First-principles data

We ran r2SCAN on K<sub>2</sub>TeO<sub>4</sub> (dipotassium tellurate) (I-42m, No. 121) (remark: without LO-TO splitting) and found that its highest phonon wavenumber at q = 0 (without LO–TO splitting) is 796 1/cm.
When Al1 Ga1 In2 P3 Sb1 (Cm, No. 8) is calculated with MACE-MPA-0 (machine-learned potential) (remark: without LO-TO splitting), the highest phonon wavenumber at q = 0 (without LO–TO splitting) is 372 1/cm.
When YScZnAg intermetallic (F-43m, No. 216) is calculated with PET-OMat-S (machine-learned potential) (remark: without LO-TO splitting), the highest phonon wavenumber at q = 0 (without LO–TO splitting) is 173 1/cm.
When Heusler TiFe<sub>2</sub>Sn (Fm-3m, No. 225) is calculated with HSE06 (remark: without LO-TO splitting), the highest phonon wavenumber at q = 0 (without LO–TO splitting) is 294 1/cm.
When ordered Mg<sub>0.2</sub>Cd<sub>0.8</sub>O (I-4, No. 82) is calculated with PET-OMAD-S+D3(BJ) (machine-learned potential) (remark: without LO-TO splitting), the highest phonon wavenumber at q = 0 (without LO–TO splitting) is 529 1/cm.
We ran MACE-MPA-0 (machine-learned potential) on C1 O1 Ti4 (P2/m, No. 10) (remark: without LO-TO splitting) and found that its highest phonon wavenumber at q = 0 (without LO–TO splitting) is 551 1/cm.
When Mg2Zn5Se7 (R3m) is calculated with PET-OMat-S (machine-learned potential) (remark: without LO-TO splitting), the highest phonon wavenumber at q = 0 (without LO–TO splitting) is 320 1/cm.
As measured, unstrained Mg2Si (Fm-3m) has a highest zone-centre phonon of 267 cm⁻¹ (at 300 K). When β-magnesium silicide (-1% uniaxial strain along [111]) is calculated with PBEsol (remark: without LO-TO splitting), the highest phonon wavenumber at q = 0 (without LO–TO splitting) is 293 1/cm.